Within r2SCAN meta-GGA, Au1 Ni6 Y12 [Im3̄] is found to have a 11 component of the elastic stiffness tensor in Voigt notation of 83.9 GPa, a 12 component of the elastic stiffness tensor in Voigt notation of 45.0 GPa and a 44 component of the elastic stiffness tensor in Voigt notation of 20.1 GPa.
Rh1 Ta2 Te6 [C2/m] was studied in r²SCAN+rVV10, where its occupation n_5p per Te atom equals 4.1 and its occupied Te 5p band centre relative to E_F equals -3.04 eV.
Within r2SCAN meta-GGA, Al4 Ni1 Rh3 [P4/mmm] is found to have a V_zz at the Ni nucleus of 1.23 ×10²¹ V/m², an asymmetry parameter η of the Ni EFG tensor of 0.00, a Ni quadrupolar coupling constant C_Q (absolute value) of 4.83 MHz and a max. NQR freq. (Ni) of 2.41 MHz.
Ca2Pd [I4/mcm] was studied in r2SCAN meta-GGA, where its volume per atom equals 27.4 Å3/atom.
Within r2SCAN meta-GGA, CaMgZn17 [R3m] is found to have an occupation n_3d per Zn atom of 10 and an occupied Zn 3d band centre relative to E_F of -7.86 eV.
C1 Sc8 Se3 Te4 [R3̄m] was studied in r2SCAN meta-GGA, where its density of states at the Fermi level equals 0.40 per eV per atom.
Mo1 O6 Pa1 Rb2 [I4/mmm] was studied in r2SCAN meta-GGA, where its occupation n_4d per Mo atom equals 3.5, its band center ε_4d − E_VBM of occupied Mo states equals -4.80 eV, its occupation n_2p per O atom equals 4.8 and its band center ε_2p − E_VBM of occupied O states equals -3.86 eV.
Ag2 Ba1 Li4 [P4₂/mnm] was studied in r2SCAN meta-GGA, where its Ba quadrupolar coupling constant C_Q (absolute value) equals 14.8 MHz, its max. NQR freq. (Ba) equals 8.14 MHz, its V_zz at the Ag nucleus equals 7.74 ×10²¹ V/m² and its asymmetry parameter η of the Ag EFG tensor equals 0.48.
Within r2SCAN meta-GGA, Cu4 La3 Ni2 [C2/m] (remark: metallic, and in good metals electrons carry most of the heat) is found to have a Pugh's ratio B/G of 6.38, a longitudinal acoustic velocity of 3.59 km/s, a v_t of 1.29 km/s, a mean acoustic wave velocity of 1.47 km/s, a Debye temperature (Θ_D) of 161 K and a lower limit of lattice thermal conductivity of 0.47 W/m·K.
ordered Hf₀.₇₅Ti₀.₂₅O₂ [I4̄2m] was studied in r2SCAN meta-GGA, where its V_zz at the Ti nucleus equals 4.76 ×10²¹ V/m², its asymmetry parameter η of the Ti EFG tensor equals 0.00, its Ti quadrupolar coupling constant C_Q (absolute value) equals 28.5 MHz and its max. NQR freq. (Ti) equals 6.10 MHz.
Within r2SCAN meta-GGA, Cu2 Ni15 Sr2 [R3̄m] is found to have a volume magnetization μ_0M of 0.40 T and a spin polarization P at the Fermi energy of -70 %.
sodium bismuthide [Fm3̄m] was studied in r²SCAN with spin–orbit coupling, where its r²SCAN energy gap with spin-orbit interaction equals 0.00 eV. When Na3Bi (6-layer polytype, P63/mmc) is measured, the band gap is 0.07 eV (film, 4 layers, 4.5 K, scanning tunnelling spectroscopy).
Within HSE06 hybrid DFT, Na4HgF7 [Cm] is found to have a computed energy gap for one spin direction of 4.51 eV.
Ag5 F1 Se2 [Cm] was studied in r2SCAN meta-GGA, where its volume per atom equals 18.8 Å3/atom.
Co6 Pb1 Y12 [Im3̄] was studied in r2SCAN meta-GGA, where its density of states at the Fermi level equals 0.51 per eV per atom.
Within r2SCAN meta-GGA, Ni1 Se1 Te1 [Pmn2₁] is found to have an average Bader volume per Ni atom of 12.3 Å3, an average Bader volume per Te atom of 26.8 Å3 and an average Bader volume per Se atom of 24.0 Å3.